According to TASK, a (11-20) surface slab of KCuTe (thickness t ≈ 11 Å (ordered-cell indices), Cs substitution at the outermost K sites) has a calculated minimum direct energy gap of 2.511 eV.

At the HSE06 hybrid DFT level, the (010) facet of YHOSe (P21/m) (slab thickness = 17.8 Å) shows a calculated minimum direct energy gap of 3.356 eV.

According to HSE06 hybrid DFT, the (110) surface of monoclinic HfO2 (P21/c) (10.8 Å film) has a calculated minimum direct energy gap of 5.281 eV. Experimentally, bulk HfO2 (monoclinic, P21/c) has a smallest direct gap of 5.61 eV (powder, 300 K, diffuse reflectance).

According to HSE06 hybrid DFT, Pb4GeSe5 (I4) has a calculated minimum direct energy gap of 0.991 eV. When Pb4GeSe5 (alloy, Fm-3m) is measured, the band gap is 0.35 eV (300 K).

At the HISS level, the (110) facet of NaLiZnSe2 (C2/m) (slab thickness = 7.6 Å) shows a calculated minimum direct energy gap of 3.596 eV.

According to HSE06 hybrid DFT, the (10-11) facet of magnesium zirconate (R-3) (slab thickness = 8.8 Å) has a calculated minimum direct energy gap of 5.622 eV.

According to HSE06 hybrid DFT, BaCaCdAsBi (Cmc21) has a calculated minimum direct energy gap of 0.813 eV.

At the HISS level, the (100) facet of In2Al3Sb5 (I-4m2) (slab thickness = 8.9 Å) shows a calculated minimum direct energy gap of 1.736 eV.

According to HSE06 hybrid DFT, the (010) facet of CsNa2F3 (Immm) (slab thickness = 9.1 Å) has a calculated minimum direct energy gap of 6.808 eV.

According to HSE12, Rb2ZrCl4Br2 (I4/m) has a calculated minimum direct energy gap of 4.988 eV. When Rb2ZrCl4Br2 (alloy, Fm-3m) is measured, the optical gap is 3.78 eV (optical band gap).

At the rSCAN level, the (001) facet of BaAg2GeS4 (I222) (slab thickness = 11.9 Å) shows a calculated minimum direct energy gap of 1.661 eV.

According to GLLB-SC, a two-dimensional structure of ε-indium monoselenide (P-6m2) (1L) has a calculated minimum direct energy gap of 2.820 eV. Experimentally, InSe (P-6m2) has an optical gap of 1.9 eV (film, 2 layers, 300 K, photoluminescence).

At the TASK level, a two-dimensional structure of GaSe2 (P-1) (4 ML) shows a calculated minimum direct energy gap of 1.266 eV.

At the HSE06 hybrid DFT level, the (11-20) surface of YTlSeTe (P-6m2) (4.2 Å film) shows a calculated minimum direct energy gap of 2.924 eV.

According to HSE12, the (10-10) surface of MgPb2Se3 (P-3m1) (7.2 Å film) has a calculated minimum direct energy gap of 1.857 eV.

According to HSE06 hybrid DFT, the (010) surface of In3Al2NP4 (Cm) (3.9 Å film) has a calculated minimum direct energy gap of 2.983 eV.